Task: estimate the rev-vdW-DF2 result for BiTaCl8 [C2/c].
Answer: V/N 31.2 A^3/atom

Task: estimate the r²SCAN+rVV10 result for TaWTe5 [C2/m] (no spin).
Answer: V/N 26.9 A^3/atom

Q: What does r²SCAN+rVV10 give for PbSnSe3 [P21/m]?
A: The V/N is 29.3 A^3/atom.

Task: estimate the r²SCAN+rVV10 result for HfC2O5 [P1].
Answer: V/N 12.4 A^3/atom

Task: estimate the r²SCAN+rVV10 result for NiZrSe5 [I4/mmm].
Answer: V/N 21.1 A^3/atom

Q: What does r²SCAN+rVV10 give for NdPd2Sb [Pnma] (no spin)?
A: The V/N is 20.5 A^3/atom.

Q: What does DFT (r2SCAN) give for anatase HfO2?
A: The V/N is 14.0 A^3/atom.
In experiments on HfO2 (P21/c), the volume is 11.53 Å³/atom (diffraction).

Task: estimate the r²SCAN+rVV10 result for NiTeSe5 [P1].
Answer: V/N 24.2 A^3/atom

Q: What does DFT (r2SCAN) give for MnRu2O6 [P42/mnm]?
A: The V/N is 10.1 A^3/atom.

Task: estimate the DFT (r2SCAN) result for Fe3GaSn2 [P6/mmm].
Answer: V/N 17.1 A^3/atom

Q: What does DFT (r2SCAN) give for Ca6Ti5VN12 [Pmm2]?
A: The V/N is 13.2 A^3/atom.

Q: What does r²SCAN+rVV10 give for Mg2WSe5 [P1]?
A: The V/N is 22.0 A^3/atom.

Task: estimate the DFT (r2SCAN) result for Ti2Ru2Si [P63/mmc].
Answer: V/N 14.0 A^3/atom

Task: estimate the DFT (r2SCAN) result for Sc2FeRh5B2 [P4/mbm].
Answer: V/N 13.1 A^3/atom
In experiments on Sc2FeRh5B2 (P4/mbm), the volume is 13.13 Å³/atom (diffraction).

Q: What does r²SCAN+rVV10 give for CuHfTaTe5 [P21/m] (no spin)?
A: The V/N is 27.8 A^3/atom.

Q: What does DFT (r2SCAN) give for Cs2Au2Sn [Fdd2]?
A: The V/N is 37.5 A^3/atom.